InGaSeTe (space group P1, #1), Te-site Bi (Bi_{Te}) (site 1 of 2), 1 of 8 replaced
functional: PBE+D3(BJ)
lattice constant a: 4.030 Å
lattice constant b: 7.114 Å
lattice constant c: 8.798 Å
mean distance from the doped site to its 3 nearest neighbours: 2.832 Å
change in volume per atom: -0.404 %

InGa4Al3As8 (space group Pm, #6)
functional: GGA-PBEsol
lattice constant a: 6.998 Å
lattice constant b: 4.043 Å
lattice constant c: 13.42 Å
density: 4.769 g/cm³
mean distance to the nearest neighbour: 2.458 Å
β of the conventional cell: 100.1 °

CsFe2As2 (space group I4/mmm, #139)
functional: GGA-PBEsol
lattice constant a: 3.706 Å
lattice constant c: 15.24 Å
density: 6.259 g/cm³
mean distance to the nearest neighbour: 2.571 Å
shortest distance between two atoms: 2.325 Å
experimental value: a = 3.894 Å (single crystal, single-crystal diffraction)

Cu3Pt (space group Pm-3m), Ag substituting for Cu, 1 in 24
functional: GGA-PBEsol
lattice constant a: 3.685 Å
mean distance from the doped site to its 12 nearest neighbours: 2.654 Å
change in volume per atom: 1.363 %

cubic BaSnO3 (space group Pm-3m), K substituting for Ba, 12.5% K
functional: GGA-PBE
lattice constant a: 4.172 Å
mean distance from the doped site to its 12 nearest neighbours: 3.004 Å
change in volume per atom: -0.198 %

WO3 (tungsten(VI) oxide) (space group P-42_1m, #113), O-site N (N_{O}) (next to 1 W), 4.17% N substitution
functional: r²SCAN
lattice constant a: 7.592 Å
lattice constant c: 3.916 Å
mean distance from the doped site to its nearest neighbour: 1.837 Å
change in volume per atom: 0.609 %

Ni (nickel), substitutional Zn impurity (Zn_{Ni}), 1 of 27 replaced
functional: GGA-PBEsol
lattice constant a: 3.472 Å
mean distance from the doped site to its 12 nearest neighbours: 2.467 Å
change in volume per atom: 0.663 %

Zr2Se3Te (space group Cm, #8)
functional: PBE+D3(BJ)
lattice constant a: 14.06 Å
lattice constant b: 3.759 Å
lattice constant c: 6.538 Å
density: 5.928 g/cm³
mean distance to the nearest neighbour: 2.712 Å
β of the conventional cell: 117.5 °

Ag2ClBr (space group R-3m), under -1.5% of biaxial strain in the (0001) plane ({111} on the underlying cubic axes)
functional: GGA-PBE
lattice constant a: 3.993 Å
lattice constant c: 20.20 Å

Pb2ZrTiO6 (space group Pmm2), F substituting for O (next to 2 Ti), 1 in 24
functional: GGA-PBEsol
lattice constant a: 4.045 Å
lattice constant b: 7.949 Å
lattice constant c: 4.237 Å
mean distance from the doped site to its 2 nearest neighbours: 2.208 Å
change in volume per atom: 0.269 %

Si7Ge (space group P-43m, #215)
functional: GGA-PBE
lattice constant a: 5.508 Å

ZrTa2C3 (space group P-3m1), B substituting for C (next to 6 Ta), 16.7% B
functional: GGA-PBE
lattice constant a: 3.227 Å
lattice constant c: 7.923 Å
mean distance from the doped site to its 6 nearest neighbours: 2.286 Å
change in volume per atom: 1.394 %

PtPd3Ge2Si2 (space group Pm, #6), Ge-site Pb (Pb_{Ge}) (site 1 of 2), 25% Pb substitution
functional: LDA
lattice constant a: 5.691 Å
lattice constant b: 3.576 Å
lattice constant c: 6.165 Å
mean distance from the doped site to its 8 nearest neighbours: 2.774 Å
change in volume per atom: 4.276 %

Nb2CN (space group P3m1, #156), Nb-site Ta (Ta_{Nb}) (site 1 of 6), 16.7% Ta substitution
functional: r²SCAN
lattice constant a: 3.031 Å
lattice constant c: 16.45 Å
mean distance from the doped site to its 6 nearest neighbours: 2.211 Å
change in volume per atom: -0.036 %

In2Al2S5O (space group C2)
functional: GGA-PBEsol
lattice constant a: 10.73 Å
lattice constant b: 6.114 Å
lattice constant c: 6.413 Å
β of the conventional cell: 122.5 °

Si4GeC3 (space group Cm, #8)
functional: GGA-PBE
lattice constant a: 12.39 Å
lattice constant b: 3.218 Å
lattice constant c: 5.806 Å

Na2CdSiO4 (space group C2221)
functional: r²SCAN
lattice constant a: 7.811 Å
lattice constant b: 8.185 Å
lattice constant c: 7.054 Å

LiCaSn (space group P-6m2, #187), Li-site Zn (Zn_{Li}) (3-fold site), 1 of 12 replaced
functional: r²SCAN
lattice constant a: 4.873 Å
lattice constant c: 10.88 Å
mean distance from the doped site to its 3 nearest neighbours: 2.776 Å
change in volume per atom: -0.733 %

Ti7CN6 (space group R-3m, #166), Ti-site Zr (Zr_{Ti}) (site 2 of 4), 14.3% Zr substitution
functional: GGA-PBEsol
lattice constant a: 3.023 Å
lattice constant c: 51.75 Å
mean distance from the doped site to its 6 nearest neighbours: 2.250 Å
change in volume per atom: 4.070 %

PtNi3Si4 (space group Pm, #6), Ni-site Co (Co_{Ni}) (site 2 of 3), doped with 8.33% cobalt, biaxially strained by -1.2% in the ordered crystal's own (010) plane
functional: GGA-PBE
lattice constant a: 5.225 Å
lattice constant b: 3.465 Å
lattice constant c: 5.696 Å
mean distance from the doped site to its 10 nearest neighbours: 2.479 Å
change in volume per atom: -0.254 %

Cr2Al, (110) film, ~8 Å thick
functional: GGA-PBEsol
lattice constant a: 4.131 Å
lattice constant b: 8.574 Å
mean distance to the nearest neighbour: 2.332 Å
height between the outermost atoms: 6.638 Å

MgCoGeO4 (space group Imma, #74), Ge-site Ga (Ga_{Ge}), 1 of 4 replaced
functional: GGA-PBEsol
lattice constant a: 5.886 Å
lattice constant b: 5.872 Å
lattice constant c: 8.299 Å
mean distance from the doped site to its 6 nearest neighbours: 2.003 Å
change in volume per atom: -0.292 %

YLuAsBi (space group R3m, #160), Bi-site S (S_{Bi}), 14.3% S substitution
functional: GGA-PBE
lattice constant a: 4.201 Å
lattice constant c: 20.84 Å
mean distance from the doped site to its 6 nearest neighbours: 2.961 Å
change in volume per atom: -2.410 %

Ga5AlP3Sb3 (space group P3m1, #156), Ga-site Ge (Ge_{Ga}) (site 3 of 5), 5% Ge substitution
functional: GGA-PBE
lattice constant a: 4.139 Å
lattice constant c: 20.43 Å
mean distance from the doped site to its 4 nearest neighbours: 2.594 Å
change in volume per atom: 0.397 %